compound	symmetry	case	method	remark	result	experiment
InGa5N6	P3m1	-	HSE06	-	ΔE_f -0.41 eV per atom	-
NiAs-type MgSe	-	-	r2SCAN	-	cell length a 3.841 Å; c 6.404 Å; ρ 4.191 g/cm³; mean nearest-neighbor separation 2.735 Å	MgSe (phase not stated): density 4.21 g/cm³
GaAuTe2	I-42d	-	PBEsol	-	bulk modulus K 55 GPa	-
PdCuBa4O6	C2/m	-	PBEsol	-	ΔE_f -2.05 eV per atom	-
Ti6BAs2	P-62m	-	MACE-MPA-0 (machine-learned potential)	-	bulk modulus K 167 GPa	-
MoVSSe3	P3m1	same cell size and shape as NbMoSSe3	LAK	-	net magnetization 0.17 μ_B/atom	-
YMoGe	P4/nmm	on the lattice of YTaGe	WC	-	net magnetization 0.04 μ_B/atom	-
Rb2Cu2SeTe	P-6m2	-	HSEsol	-	theoretical E_g (direct) 0.718 eV	-
Al4Zn2PdNiEu2	Amm2	-	SevenNet-l3i5 (machine-learned potential)	-	transverse elastic wave velocity in the polycrystal 2.040 km/s; Debye temperature from elastic constants 253.5 K	-
GaAgGeSeS3	P1	-	r2SCAN	-	ΔE_f -0.53 eV per atom	-
Ag3AuSe2	R32	-	HSE06	-	ΔE_f -0.15 eV per atom	Ag3AuSe2 (I4132): formation enthalpy -77 kJ/mol, or -0.133 eV per atom (at 298 K, by galvanic cell measurements)
AgCuAl2	I-4m2	-	PBEsol	without LO-TO splitting	maximum zone-center phonon frequency (no LO-TO splitting) 318 cm⁻¹	-
Al7P2As4Sb	R3m	-	vdW-DF-cx	-	orientationally averaged effective hole mass (harmonic average) 0.298 m₀	-
AgY2Ge	Amm2	-	MS-PBEl	-	volume per atom 24.3 A^3/atom	-
lonsdaleite Ge	-	+2% [1-100] uniaxial strain, lateral dimensions fixed	r2SCAN	-	energy relative to the unstrained structure 4.079 meV/atom; uniaxial stress (+ tensile, − compressive) 2.836 GPa	-
HfNiGe	P63mc	-	MS-B86bl	-	near-Fermi-level density of states (DOS, window half-width ≈ 0.2 eV) 0.243 states/eV per atom	-
CoZr2	I4/mcm	-	TPSS	-	near-Fermi-level density of states (DOS, window half-width ≈ 0.2 eV) 1.139 states/eV per atom	-
β-AgMgSb	-	(100)-plane biaxial strain: +2.25%, cell clamped out of plane	r2SCAN	-	lowest Γ-point phonon frequency excluding acoustic modes (imaginary reported as negative) 29.19 cm⁻¹	-
GaN	-	(10-10)-plane biaxial strain: +2%, cell clamped out of plane	GFN1-xTB (tight binding)	-	energy relative to the unstrained structure 7.286 meV/atom; average in-plane stress (tensile positive) 4.274 GPa	-
AgYOS	R-3m	-	SevenNet-l3i5 (machine-learned potential)	without LO-TO splitting	maximum zone-center phonon frequency (no LO-TO splitting) 474 cm⁻¹	-
Al2GaN3	Cmc21	-	PET-OMAD-S (machine-learned potential)	-	arithmetic mean of the Voigt and Reuss shear moduli 108.4 GPa; Hill-averaged Young's modulus 273.5 GPa; Voigt-Reuss-Hill Poisson ratio ν_VRH 0.261; empirically estimated Vickers hardness 16.37 GPa; polycrystalline P-wave velocity 8.879 km/s; transverse elastic wave velocity in the polycrystal 5.046 km/s	-
Co2Ru2YLaB4	C222	-	PBEsol	-	near-Fermi-level density of states (DOS, window half-width ≈ 0.2 eV) 0.301 states/eV per atom	-
ordered In0.5Al0.5N	Pmn21	-1.6% [010] uniaxial strain	r2SCAN	-	energy relative to the unstrained structure 2.613 meV/atom; uniaxial stress (+ tensile, − compressive) -4.019 GPa	-
SnPb7Se8	Fm-3m	-	r2SCAN0	-	theoretical E_gap 1.06 eV	-
VZr2Si2	P4/mbm	-	SevenNet-0 (machine-learned potential)	-	arithmetic mean of the Voigt and Reuss shear moduli 50.41 GPa; Hill-averaged Young's modulus 136.0 GPa; elastic stiffness c11 204.5 GPa; elastic stiffness c12 125.2 GPa; elastic stiffness c13 129.5 GPa; elastic stiffness c33 174.8 GPa	-
CaAlBiO	P63mc	-	PBEsol	doubtful	ε_s 18.7	-
Zn4SSeTe2	R3m	-	LDA	doubtful: the gap is so narrow that the bands may be inverted	orientationally averaged effective hole mass (harmonic average) 0.168 m₀	-
In3PAs2	Imm2	-	GFN1-xTB (tight binding)	without LO-TO splitting	maximum zone-center phonon frequency (no LO-TO splitting) 326 cm⁻¹	-
KIF2	P63/mmc	biaxially strained by +1.5% in the (10-10) plane	PBEsol	-	lowest Γ-point phonon frequency excluding acoustic modes (imaginary reported as negative) -25.02 cm⁻¹	-
ordered In0.75Al0.25As	P3m1	-	SCAN0	-	theoretical E_gap 1.75 eV	-
AgCN	P6mm	-	r2SCAN+D3(BJ)	-	ΔE_f 0.44 eV per atom	AgCN (R3m): formation enthalpy 34 kcal/mol (calorimetry)
NiAs-type CuSn	-	biaxially strained by -2.4% in the (10-10) plane	PBEsol	-	lowest Γ-point phonon frequency excluding acoustic modes (imaginary reported as negative) 118.4 cm⁻¹	-